Task: estimate the r2SCAN result for SnThLi2Se4 in P2/m, No. 10 (ε_biax = -1% in the (001) plane).
Answer: E_strain 1.210 meV/atom and average in-plane normal stress (+ tensile, − compressive) -0.780 GPa

Task: estimate the HSE06 result for AuIrFe2 in C2/m, No. 12.
Answer: electronic DOS in a window of about ±0.4 eV centered on the Fermi energy 0.371 states/eV per atom and electron spin polarization in an energy window around EF -54.82 %

Q: What does PET-MAD-S 1.6 (machine-learned potential) give for Sc4SbTe4 in C2/m, No. 12?
A: The lowest zone-center optical phonon frequency (negative if imaginary) is 61.34 cm^-1.

Q: What does PBEsol give for Ca2PBr in R-3m?
A: The lowest zone-center optical phonon frequency (negative if imaginary) is 77.02 cm^-1, the average high-frequency dielectric constant is 5.904, the mean coefficient of linear thermal expansion at T = 300 K is 20.31 ppm/°C, the CTE perpendicular to c at 300 K is 16.95 ppm/°C, the c-axis coefficient of thermal expansion (CTE) at 300 K is 27.03 ppm/°C and the Grüneisen coefficient at a temperature of 300 K is 1.543.

Q: What does r2SCANh give for TlLaO3 in P6_3/mmc, No. 194?
A: The volume per atom is 16.4 Å^3/atom.

Q: What does PBEsol give for TaNaCs2Se4 in I-42m, No. 121 (remark: without LO-TO splitting)?
A: The highest phonon wavenumber at q = 0 (without LO–TO splitting) is 271 cm^-1.

Task: estimate the PBEsol result for Nb2TaSb3 in Imm2, No. 44 (at 3 GPa).
Answer: lowest zone-center optical phonon frequency (negative if imaginary) 43.40 cm^-1

Q: What does TASK give for ZnOsK2C6N6 in Fm-3m, No. 225?
A: The strong optical absorption onset E_onset at 10 μm⁻¹ is 5.397 eV, the R(589 nm) is 7.532 %, the refractive index at a wavelength of 589 nm is 1.756, the absorption index k at 589 nm is 0.000, the refractive index at a wavelength of 193 nm is 1.921 and the absorption index k at 193 nm is 1.192.

Q: What does PBEsol give for Sn2Si3C4Ge in P3m1, No. 156 (-0.5% strain applied along the [11-20] axis) (remark: without LO-TO splitting)?
A: The highest phonon wavenumber at q = 0 (without LO–TO splitting) is 803 cm^-1.

Task: estimate the r2SCAN result for Hg6S2Te3Se in P1, No. 1.
Answer: volume per atom 31.1 Å^3/atom

Q: What does r2SCAN give for europium dicarbide (EuC2) in I4/mmm, No. 139 (under biaxial strain of +3% in the (001) plane, other dimensions fixed) (remark: without LO-TO splitting)?
A: The highest phonon wavenumber at q = 0 (without LO–TO splitting) is 1816 cm^-1.
Experiment gives unstrained EuC2 (C2/c) a highest zone-centre phonon of 1837 cm⁻¹ (powder, Raman).

Q: What does HSE06 give for AlRu2Si in Fm-3m, No. 225 (remark: without LO-TO splitting)?
A: The highest phonon wavenumber at q = 0 (without LO–TO splitting) is 361 cm^-1.

Task: estimate the PBEsol result for PtRh in R-3m.
Answer: electronic DOS in a window of about ±0.2 eV centered on the Fermi energy 1.694 states/eV per atom, mean carrier speed at the Fermi energy 4.342 10⁵ m/s, unscreened plasma energy averaged over polarisation directions 8.802 eV, Drude plasma frequency for light polarized in the basal plane 8.594 eV, Drude plasma energy ħω_p along the c axis 9.205 eV and direction-averaged ρλ 3.473 10⁻¹⁶ Ω m²

Task: estimate the PBEsol result for Ga2Se2Te in I4_1md, No. 109 (-3% axial strain along [001] at fixed cross-section).
Answer: computed electronic band gap 1.51 eV

Task: estimate the r2SCAN+rVV10 result for Mo2WO8 in P-3m1, No. 164 (ε_biax = +1.5% in the (0001) plane).
Answer: lattice strain perpendicular to the (0001) planes -3.590 %

Q: What does r2SCAN+SOC give for InNb5 in P4/mmm, No. 123?
A: The electronic DOS in a window of about ±0.2 eV centered on the Fermi energy is 0.750 states/eV per atom.

Q: What does PBEsol give for PdCsBr3 in C2/m, No. 12 (under biaxial strain of +4.5% in the (100) plane, other dimensions fixed)?
A: The E_strain is 7.373 meV/atom and the average in-plane normal stress (+ tensile, − compressive) is 0.617 GPa.

Task: estimate the r2SCAN result for TiZr2MoN4 in P3m1.
Answer: electronic DOS in a window of about ±0.2 eV centered on the Fermi energy 0.353 states/eV per atom, electron spin polarization in an energy window around EF -7.35 % and largest atomic spin magnetic moment 0.441 μ_B

Q: What does PET-MAD-S 1.6 (machine-learned potential) give for rock-salt GeSe in Fm-3m?
A: The volume per atom is 22.4 Å^3/atom.
Experiment gives GeSe (Pnma) a volume of 22.91 Å³/atom (diffraction).

Q: What does PET-OMat-S (machine-learned potential) give for MoTa3Nb2C3 in P3m1 (remark: without LO-TO splitting)?
A: The highest phonon wavenumber at q = 0 (without LO–TO splitting) is 641 cm^-1.

Task: estimate the LC-ωPBE result for strontium zincate (SrZnO2) in R-3m, No. 166 (ε_biax = -2.4% in the (0001) plane).
Answer: computed direct gap Eg,dir 9.947 eV
Experimentally, SrZnO2 (Pnma) has a band gap of 3.95 eV (nanostructure, optical absorption edge).

Q: What does PBEsol give for ScZrSi2P2 in P4mm?
A: The formation energy is -0.79 eV atom⁻¹.

Q: What does HSE06 give for PtAuBi3 in P21/m?
A: The computed electronic band gap is 0.00 eV.

Task: estimate the r2SCAN result for LuN in F-43m.
Answer: volumetric mass density 9.447 g/cm3, average nearest-neighbour interatomic distance 2.210 Å, unit-cell parameter a 5.103 Å and mean bond length between the Lu site and its 4 nearest neighbours 2.210 Å
In the lab, LuN (cubic, Fm-3m) shows a density of 11.59 g/cm³ (theoretical density).